Computed values

With DFT-PBEsol, we obtain for YFe4As2 (P42/mnm, No. 136) an elastic constant C13 of 130.2 GPa, an elastic constant C33 of 250.3 GPa, an elastic constant C44 of 112.1 GPa, a largest spin moment on one atom of 0.653 μB, a Poisson's ratio (Hill average) of 0.297 and a longitudinal speed of sound in a polycrystal of 5.937 km/s.
With DFT-PBEsol, we obtain for the neutral point defect H_i in Cd4HgZnTe6 (Cm, No. 8) (36-atom cell, from the pure elements) (remark: doubtful) a formation energy of 1.34 eV.
With rev-vdW-DF2, we obtain for the (001) surface of Ti3Rh (Cmcm) (17.5 Å film) a density of states within about 0.2 eV of the Fermi level of 1.149 states/eV per atom.
With DFT-HSE06, we obtain for MgLaNi2P2(11-20) surface (P-3m1, No. 164) (4.0 Å film) a calculated band gap of 0.00 eV.
Calculations on an atomically thin sheet of ScInSnF6 (P3, No. 143) (1 layer) with DFT (LDA) (remark: doubtful) yield an electron affinity of 4.04 eV.
With DFT-r2SCAN, we obtain for the point defect Ru_Co in CoPt9Pd2 (P4/mmm, No. 123) (1 in 4) (remark: not the ground state; doubtful) a net spin moment of the cell of 16.11 μB.
Calculations on the point defect Sb_W in Fr2WF6 (Fm-3m, No. 225) (1 in 4) with DFT-r2SCAN yield a substitution energy of -1.30 eV.
Calculations on the point defect Ru_Sn (3-fold site) in Sn3O4 (P21/c, No. 14) (1 in 12) with DFT-r2SCAN yield a calculated widest gap near the Fermi level of 0.973 eV and a calculated gap between filled and empty levels of 0.973 eV. In experiments on Sn3O4 (P21/c), the band gap is 2.61 eV (nanostructure, diffuse reflectance).
Calculations on In substituting for Ga in Co3GaAl3 (R-3m) (1 in 4) with DFT-HSE06 yield a density of states within about 0.4 eV of the Fermi level of 0.265 states/eV per atom, a spin polarisation near the Fermi level of 22.17 %, a net spin moment of the cell of 5.159 μB and a largest spin moment on one atom of 0.742 μB.
With r2SCAN+D3(BJ), we obtain for HfNbPtS6 (P3m1, No. 156) a lattice constant a of 3.517 Å and a lattice constant c of 16.99 Å.
Calculations on the point defect Sr_Ba in BaH5O3Cl (P4/nmm, No. 129) (1 in 4) with r2SCAN+rVV10 yield a substitution energy of 0.22 eV.
With DFT-PBEsol, we obtain for Ti2Cr2C3(001) surface (C2/m, No. 12) (14.4 Å film) a surface energy of 2.53 J/m².
With DFT-PBEsol, we obtain for a (100)-oriented film of Sr2Ni3 (about 8 Å thick, with Ba for the outermost Sr) a work function of 2.40 eV.
Calculations on stannite Cu2FeSnS4 with DFT-PBEsol (remark: not the ground state) yield a lattice constant a of 5.383 Å, a lattice constant c of 10.49 Å, a density of 4.696 g/cm³, a mean distance to the nearest neighbour of 2.279 Å and a shortest distance between two atoms of 2.241 Å. Experiment gives it a = 5.47, c = 10.75 Å (tI16 sphalerite superstructure) and a density of 4.4 g/cm³ (stannite, average for mineral).
Calculations on the neutral point defect N_i in Zr4NbCN4 (Cm, No. 8) (30-atom cell) with DFT-r2SCAN yield a density of states within about 0.4 eV of the Fermi level of 0.302 states/eV per atom.
Calculations on the neutral point defect Nb_Te (4-fold site) in NbCoTe2 (P3m1, No. 156) (36-atom cell, from the pure elements) with rVV10 (remark: doubtful) yield a formation energy of 4.18 eV.
Calculations on the (100) surface of HfO2 (Pmn21) (8.5 Å film) with HSE12s yield a calculated band gap of 4.64 eV. In the lab, bulk HfO2 (monoclinic, P21/c) shows a band gap of 5.7 eV.
With SCAN0, we obtain for Al3In2GaSe6 (Cm, No. 8) a calculated band gap of 2.87 eV.
Calculations on LiLuTe2(11-20) surface (R-3m, No. 166) (14.7 Å film) with HISS+SOC yield an ionization potential of 5.26 eV.
With DFT-r2SCAN, we obtain for LaBrI2(001) surface (P21/m, No. 11) (22.5 Å film) an electron affinity of 3.98 eV.
Calculations on Al2PAs(11-20) surface (R-3m, No. 166) (7.2 Å film) with DFT-PBEsol yield a surface energy of 0.85 J/m².
Calculations on Ag substituting for Cu in Cu2HgSiS2Te2 (C2) (1 in 8) with vdW-DF (remark: doubtful: it includes the strain energy of another functional's geometry) yield a substitution energy of 0.02 eV.
Calculations on Sc3CoIn2 (P4/mmm, No. 123) with vdW-DF2 (remark: doubtful: it includes the strain energy of another functional's geometry) yield a formation energy of -0.32 eV per atom.
Calculations on Hf substituting for Zr (15-fold site) in Zr3AlC (Cmcm) (1 in 18) with WC yield a density of states within about 0.4 eV of the Fermi level of 0.711 states/eV per atom.
With r2SCAN+rVV10, we obtain for Sc3Co2Pd (P4/mmm) a density of states within about 0.2 eV of the Fermi level of 0.346 states/eV per atom, a spin polarisation near the Fermi level of 50.85 % and a largest spin moment on one atom of 1.238 μB.
With r2SCAN+rVV10, we obtain for HfPt3Se6Te2 (P3m1, No. 156) a density of states within about 0.4 eV of the Fermi level of 0.251 states/eV per atom.
Calculations on Ru3Ni(11-20) surface (P-6m2, No. 187) (6.7 Å film) with HISS yield a work function of 4.42 eV.
Calculations on Ta2WMo2 (Fmm2, No. 42) with DFT-PBEsol yield a formation energy of -0.09 eV per atom.
With PET-OMat-S (machine-learned potential), we obtain for W3MoC4 (Imm2, No. 44) a volume of 10.5 Å³ per atom.
With mBEEF, we obtain for the (110) surface of tetrataenite (FeNi) (3.5 Å film) a density of states within about 0.2 eV of the Fermi level of 0.885 states/eV per atom, a spin polarisation near the Fermi level of -68.72 % and a largest spin moment on one atom of 3.057 μB.
With DFT-HSE06, we obtain for In substituting for Ga (4-fold site) in Ca2Ir4Ga3Al (P-4m2) (1 in 12) a density of states within about 0.4 eV of the Fermi level of 0.305 states/eV per atom.
With HISS, we obtain for Cs2InCrCl6 (Fm-3m, No. 225) (remark: not the ground state) a net magnetic moment of 0.30 μB per atom.